Computed values

tungsten disulfide, two-dimensional structure, +2% biaxial strain in its plane; GFN1-xTB (tight binding); energy relative to the unstrained cell 9.962 meV/atom; mean in-plane stress, positive in tension 2.585 N/m
Al3P2As [#156]; PBEsol+D3(BJ); bulk modulus 86 GPa
CaGa2 [#194]; MACE-MPA-0 (machine-learned potential); volume 21.2 Å³ per atom
Mo2SSe3 [P-3m1], P-3m1 order with 5% unlike pairs; r2SCAN+D3(BJ)-ATM; energy relative to the P3m1 order 1.104 meV/atom
Zr2V3W4Mo [#35], +1% uniaxial strain along [010]; MACE-MPA-0 (machine-learned potential); energy relative to the unstrained cell 1.112 meV/atom; uniaxial stress, positive in tension 2.204 GPa
Al3GaP2As2 [#42]; DFT (PBEsol) (remark: without LO-TO splitting); top optical phonon 416 cm⁻¹
In3GaAs4 [#215], +0.8% uniaxial strain along [111]; DFT (PBE); energy relative to the unstrained cell 0.350 meV/atom
LiLa4AuO8 [#65], +4.5% uniaxial strain along [001]; DFT (PBEsol); volume 14.8 Å³ per atom [experimental value: unstrained LiLa4AuO8 (Cmmm): volume = 14.80 Å³/atom (diffraction)]
AsSbSTe2, two-dimensional structure, +2% biaxial strain in its plane; PBE0@PBE; calculated band gap 1.58 eV
NbWTi2O8 [#6]; r2SCAN meta-GGA; calculated band gap 0.00 eV
LaFe2Ge2 [#139]; LAK; density of states within about 0.2 eV of the Fermi level 0.649 states/eV per atom
Li2Sr6SbAsO12 [#148], +1.6% biaxial strain in the (11-20) plane; DFT (PBEsol); mean electron mass 0.43 electron masses
Ta3NbC4 [#65], -3% uniaxial strain along [010]; DFT (PBEsol); calculated band gap 0.00 eV
Ba2FeWO6 [Fm-3m]; MACE-MPA-0 (machine-learned potential); volume 14.4 Å³ per atom [experimental value: volume = 13.46 Å³/atom (diffraction)]
NbV3In2B [#227]; DFT (PBE); lattice constant a 12.11 Å
Ga2AlSb3 [#156]; DFT (PBE); lowest optical phonon at the zone centre (negative if imaginary) 28.98 cm⁻¹
PbAlGeH [#156]; PET-MAD-S 1.6 (machine-learned potential) (remark: doubtful: it relaxed to a cell whose proportions differ from the given one's by over 8%); volume 19.9 Å³ per atom
BaPbSn2O6 [#123]; r2SCAN meta-GGA (remark: doubtful); hole mass (harmonic mean over directions) 1.488 m_e
CdPtAs2 [#160]; DFT (PBE); volume 25.2 Å³ per atom
BaSrHfTiO6 [#129]; r2SCAN meta-GGA; volume 13.4 Å³ per atom
InBSb2 [R3m]; DFT (PBEsol); energy of formation 0.44 eV per atom
B5NP2As2 [R3m]; r2SCAN meta-GGA; density 4.085 g/cm³; mean distance to the nearest neighbour 1.876 Å; lattice constant a 3.189 Å; lattice constant c 38.75 Å; mean distance from the B site to its first shell of neighbours 1.940 Å
hexagonal barium chloride; DFT (PBEsol); hole mass (harmonic mean over directions) 1.086 m_e
SbTe [#164]; DFT (PBEsol); volume 31.1 Å³ per atom
Re3Mn3In2C2 [#115], -3% biaxial strain in the (001) plane; MACE-MPA-0 (machine-learned potential) (remark: not the ground state); energy relative to the unstrained cell 30.13 meV/atom; mean in-plane stress, positive in tension -12.99 GPa
Mg4SnSiO8 [#216]; HSEsol; calculated smallest direct gap 4.882 eV
Ruddlesden-Popper barium orthostannate, +3% biaxial strain in the (001) plane; PET-OMat-S (machine-learned potential); volume 17.8 Å³ per atom [experimental value: unstrained Ba2SnO4 (I4/mmm): volume = 16.17 Å³/atom (diffraction)]
α-nickel(II) sulfide, +2% uniaxial strain along [1-100]; SevenNet-l3i5 (machine-learned potential); energy relative to the unstrained cell 0.600 meV/atom; uniaxial stress, positive in tension 0.648 GPa
CaF2-type platinum dialuminide; DFT (PBE); volume 17.6 Å³ per atom [experimental value: volume = 17.20 Å³/atom (diffraction)]
CaHgBi [#216]; PET-MAD-S 1.6 (machine-learned potential); lowest optical phonon at the zone centre (negative if imaginary) 80.44 cm⁻¹
NaAuHg [#187]; SevenNet-0 (machine-learned potential); volume 23.2 Å³ per atom
rock-salt barium telluride [#225]; HSEsol; calculated smallest direct gap 2.555 eV